DFT results

- Hf2WSiC4 (P3m1), at 2 GPa: PBEsol volume 13.4 A^3/atom
- BaCl$_2$ (barium chloride) (Pnma, No. 62), -2.25% biaxial strain in the (100) plane, other dimensions held: PBEsol lowest zone-centre optic mode frequency (negative when imaginary) 40.34 cm⁻¹, one-third of the trace of the high-frequency dielectric tensor 3.496, polarization-averaged long-wavelength refractive index 1.870 [expt.: unstrained BaCl2 (α, Pnma): refractive index = 1.736]
- YFeO$_3$ (yttrium orthoferrite) (R3c, No. 161): PBE volume 11.9 A^3/atom [expt.: YFeO3 (Pnma): volume = 11.19 Å³/atom (diffraction)]
- ScBa$_2$NbO$_6$ (P4/mmm, No. 123), -0.8% biaxial strain in the (001) plane: MACE-MPA-0 (machine-learned potential) volume 14.4 A^3/atom
- NbMoS2Se2 (P-6m2), -1.5% biaxial strain in the (0001) plane: rev-vdW-DF2 calculated bandgap 0.00 eV
- HfZrGe$_2$O$_8$ (I-4m2, No. 119): PBE unit-cell edge length a 6.764 Å, c 6.331 Å, crystal density 6.225 g/cm³, ⟨d$_{NN}$⟩ 1.837 Å
- SiO2 (P3121), at 9 GPa: GW (G0W0@PBE) calculated bandgap 9.21 eV [expt.: SiO2 (quartz, P3121) at ambient pressure: band gap = 9.0 eV (approximate)]
- CuWSe$_4$ (P2/m, No. 10): LDA (VWN) DOS within ~0.2 eV of E$_F$ 0.478 states/eV per atom
- ScYGa$_2$N$_4$ (Pm, No. 6): HSE06 calculated minimum direct band gap 3.082 eV
- Pt$_3$NiSi$_4$ (Pm, No. 6), +2% biaxial strain in the (010) plane, other dimensions held: PBE (remark: doubtful) E$_{strain}$ 13.07 meV per atom
- NdTiO$_2$S (P4/mmm, No. 123): PBE crystal density 5.603 g/cm³, ⟨d$_{NN}$⟩ 2.235 Å, unit-cell edge length a 3.972 Å, c 4.812 Å, mean Nd-site bond distance (CN = 12) 3.016 Å
- Cr3Fe3Sn2 (P-6m2): PBE unit-cell edge length a 5.500 Å, c 4.347 Å, crystal density 8.178 g/cm³, ⟨d$_{NN}$⟩ 2.471 Å, shortest Sn–X distance (X in the first shell) 2.755 Å, distance from Sn to its farthest first-shell neighbor 2.854 Å